DFT results

[DFT-HSE06] Ba2YAgO4 (P4/mmm), at 5 gigapascals: calculated bandgap energy = 3.10 eV
[PET-MAD-S 1.6 (machine-learned potential)] Mg4Zn3CdS8 (C2): average volume per atom = 21.8 Å3/atom
[DFT-PBEsol] PuGa (I4/mmm), +2.25% axial strain in the [110] direction: unit-cell edge length a = 6.264 Å, c = 8.342 Å, crystallographic density Dx = 12.74 g/cm3, mean nearest-neighbour distance = 2.842 Å, minimum distance from Ga to its nearest neighbors = 2.639 Å, maximum distance from Ga to its first-shell neighbors = 2.639 Å
[MS1] stannous sulfide (P63/mmc), at 1.5 gigapascals: average volume per atom = 24.2 Å3/atom; vs observed: SnS (Pnma) at ambient pressure: volume 24.31 Å³/atom (diffraction)
[optPBE-vdW] Cu7Pd2 (P-31m): near-Fermi-level density of states (DOS, window half-width ≈ 0.2 eV) = 0.352 states/eV per atom
[DFT-PBEsol] SrGa4Ge3 (P4/mmm) (remark: without LO-TO splitting): maximum zone-center phonon frequency (no LO-TO splitting) = 179 1/cm
[DFT (LDA)] Sn2Pb7Si (Cm), at 2 gigapascals: near-Fermi-level density of states (DOS, window half-width ≈ 0.2 eV) = 0.189 states/eV per atom
[DFT-r2SCAN] Ti3Se4 (C2/m): near-Fermi-level density of states (DOS, window half-width ≈ 0.2 eV) = 0.595 states/eV per atom, electron spin polarization in an energy window around EF = -13.51 %
[TM] Pd9NiAg2 (P4/mmm), under biaxial strain of -1% in the (001) plane (remark: doubtful: the k-mesh, or the interpolation on it, may be too coarse): total magnetic moment per atom = 0.15 Bohr magnetons per atom
[DFT-HSE06] Hf2NbVN4 (P-1), ordering with P-1 symmetry, 60% of pairs unlike (remark: doubtful: it includes the strain energy of another functional's geometry): ΔE relative to the Cm configuration = -3.336 meV atom⁻¹
[DFT-r2SCAN] Co5Au (Cmmm): near-Fermi-level density of states (DOS, window half-width ≈ 0.2 eV) = 0.698 states/eV per atom, electron spin polarization in an energy window around EF = -66.16 %, maximum atom-resolved spin moment = 1.952 Bohr magnetons
[DFT-HSE06] MgZn3W4Se16 (C2): calculated minimum direct band gap = 0.530 eV